{"compound": "B₅AlP₄As₂", "space_group": "Cm, #8", "method": "DFT (r2SCAN)", "hole effective mass m_h* harmonically averaged over directions [m_e]": 0.246}
{"compound": "Sc₄In₃YN₈", "space_group": "Pm, #6", "system": "(001)-plane biaxial strain: +1.6%", "method": "revTPSS", "cell volume per atom [A^3/atom]": 13}
{"compound": "WRuO₄", "space_group": "Cmmm, #65", "system": "(010)-plane biaxial strain: -1%", "method": "DFT-PBE", "density of states within about 0.2 eV of the Fermi energy [states/eV per atom]": 0.446, "E_strain [meV per atom]": 4.319, "mean in-plane stress (negative in compression) [GPa]": -6.598}
{"compound": "AuAg", "space_group": "Pm, #6", "system": "+0.75% [010]/[001] shear strain", "method": "DFT-PBEsol", "nearest-neighbor distance averaged over all atoms [angstrom]": 2.848, "shortest center-to-vertex distance in the Ag coordination polyhedron [angstrom]": 2.843, "maximum distance from Ag to its first-shell neighbors [angstrom]": 2.917}
{"compound": "BaSr₂Ti₃O₉", "space_group": "P4/mmm, #123", "method": "AM05", "formation energy [eV per atom]": -3.4}
{"compound": "Ba3Zr2TiO9", "space_group": "P4/mmm", "system": "+1% uniaxial strain along [110]", "method": "hybrid DFT (HSE06)", "calculated bandgap energy [eV]": 3.2}
{"compound": "Ni3SO6", "space_group": "R3", "method": "SevenNet-0 (machine-learned potential)", "remark": "not the ground state", "bulk modulus B_0 [GPa]": 174}
{"compound": "ScGaN₂", "space_group": "P3m1, #156", "method": "DFT (LDA)", "hole effective mass m_h* harmonically averaged over directions [m_e]": 2.213}
{"compound": "hcp Ru", "system": "(101̄0)-plane biaxial strain: -3%", "method": "GFN1-xTB (tight binding)", "E_strain [meV per atom]": 41.47, "mean in-plane stress (negative in compression) [GPa]": -17.41}
{"compound": "Co₁₂ZnAl₃", "space_group": "P4/mmm, #123", "method": "PET-OMat-S (machine-learned potential)", "bulk modulus B_0 [GPa]": 173}
{"compound": "Zn₂SeTe", "space_group": "P3m1, #156", "system": "(112̄0)-plane biaxial strain: -0.5%", "method": "DFT-PBEsol", "perpendicular strain ε_⊥ along the (112̄0) normal [%]": 0.417}
{"compound": "α-GeSe", "space_group": "Pnma, #62", "method": "DFT (LDA)", "cell volume per atom [A^3/atom]": 22, "experimental value": "volume = 22.57 Å³/atom (diffraction)"}
{"compound": "NbSe₂", "system": "sheet, ε_biax = +1% in plane", "method": "GFN1-xTB (tight binding)", "density of states within about 0.2 eV of the Fermi energy [states/eV per atom]": 1.594, "E_strain [meV per atom]": 1.316, "average in-plane stress (tensile positive) [N/m]": 0.563}
{"compound": "K₅NaTe₃", "space_group": "P6̄2m, #189", "method": "SevenNet-0 (machine-learned potential)", "formation energy [eV per atom]": -0.9}
{"compound": "TiSnO₄", "space_group": "Cmmm, #65", "method": "SevenNet-0+D3(BJ) (machine-learned potential)", "lowest optical-branch frequency at the BZ center (negative for an imaginary mode) [cm^-1]": 56.93}
{"compound": "WHfO₄", "space_group": "Cmmm, #65", "system": "at p = 8 GPa", "method": "MACE-MPA-0 (machine-learned potential)", "remark": "doubtful: it relaxed to a cell whose proportions differ from the given one's by over 8%", "cell volume per atom [A^3/atom]": 12}
{"compound": "CaSrFeBiO₆", "space_group": "F4̄3m, #216", "system": "at p = 4 GPa", "method": "hybrid DFT (HSE06)", "maximum atom-resolved spin moment [μB]": 3.181}
{"compound": "Nb₃AsP₂", "space_group": "Cm, #8", "system": "Cm-ordered, unlike-pair fraction 50%", "method": "DFT-PBEsol", "cell volume per atom [A^3/atom]": 16}
{"compound": "Ga₂CuSn", "space_group": "Pmm2, #25", "method": "DFT-PBEsol", "density [g cm⁻³]": 7.442, "nearest-neighbor distance averaged over all atoms [angstrom]": 2.735, "unit cell dimension a [angstrom]": 3.046, "b lattice parameter [angstrom]": 3.069, "lattice parameter c [angstrom]": 7.677, "avg. 1NN shell distance (Ga site) [angstrom]": 2.972}
{"compound": "PtAgCuIn", "space_group": "Pmmm, #47", "method": "LAK", "density of states within about 0.2 eV of the Fermi energy [states/eV per atom]": 0.336, "average electron speed at the Fermi level [10⁵ m/s]": 8.815}
{"compound": "W2MoGeSi5", "space_group": "Cm", "system": "+1% biaxial strain in the (001) plane", "method": "DFT (r2SCAN)", "unit cell dimension a [angstrom]": 7.949, "b lattice parameter [angstrom]": 4.613, "lattice parameter c [angstrom]": 7.901, "density [g cm⁻³]": 8.972, "nearest-neighbor distance averaged over all atoms [angstrom]": 2.596, "shortest center-to-vertex distance in the W coordination polyhedron [angstrom]": 2.574}
{"compound": "Na₃Y₃Se₅S", "space_group": "Cm, #8", "system": "at p = 1 GPa", "method": "DFT-PBEsol", "cell volume per atom [A^3/atom]": 24}
{"compound": "Sb2Se2Te", "system": "sheet, -1.5% biaxial strain in its plane", "method": "MACE-MPA-0 (machine-learned potential)", "E_strain [meV per atom]": 2.885, "average in-plane stress (tensile positive) [N/m]": -1.038}
{"compound": "Mg₃Cu₃S₅Se", "space_group": "P3m1, #156", "method": "DFT (r2SCAN)", "cell volume per atom [A^3/atom]": 20}
{"compound": "BaPbZr2O6", "space_group": "Pmm2", "system": "-1.5% biaxial strain in the (001) plane", "method": "HSE06@PBE", "calculated bandgap energy [eV]": 5.0}
{"compound": "RhCu", "space_group": "P3m1, #156", "method": "DFT (r2SCAN)", "remark": "doubtful: it includes the strain energy of another functional's geometry", "formation energy [eV per atom]": 0.1}
{"compound": "PtSSe", "system": "sheet", "method": "DFT-PBE", "remark": "doubtful", "electron affinity [eV]": 4.8}
{"compound": "ZrVN₂", "space_group": "P3̄m1, #164", "system": "(0001)-plane biaxial strain: -3%", "method": "DFT-PBEsol", "remark": "without LO-TO splitting", "ω_max(Γ) [cm^-1]": 622}
{"compound": "α-PtO₂", "space_group": "P6₃mc, #186", "system": "-3% uniaxial strain parallel to [11̄00]", "method": "PBE+D3(BJ)", "unit cell dimension a [angstrom]": 3.081, "lattice parameter c [angstrom]": 8.547, "density [g cm⁻³]": 10.54, "nearest-neighbor distance averaged over all atoms [angstrom]": 2.028, "shortest center-to-vertex distance in the Pt coordination polyhedron [angstrom]": 2.028, "maximum distance from Pt to its first-shell neighbors [angstrom]": 2.044, "experimental value": "unstrained PtO2 (P-3m1): density = 10.2 g/cm³; unstrained PtO2 (P63mc): a = 3.1, c = 8.32 Å (powder)"}
{"compound": "GeZrO₃", "space_group": "Pnma, #62", "method": "HSE06@PBE", "calculated bandgap energy [eV]": 3.3}
{"compound": "wurtzite ZnSe", "method": "PBE+D3(BJ)", "G_H [GPa]": 26.80, "E_VRH [GPa]": 70.56, "relative energy vs. the sphalerite-type polymorph [meV per atom]": 5.37, "polycrystalline Poisson's ratio ν (Hill average)": 0.316, "isotropic aggregate V_P [km/s]": 4.334, "experimental value": "ZnSe (F-43m): shear modulus = 29.1 GPa, Young's modulus = 71 GPa (polycrystal), Poisson's ratio = 0.306 (polycrystal, ultrasonic pulse-echo overlap), longitudinal speed of sound = 4.58 km/s"}
{"compound": "Pb2Hg2S3Se", "space_group": "R3m", "method": "DFT-PBE", "electron band mass [m_e]": 0.19}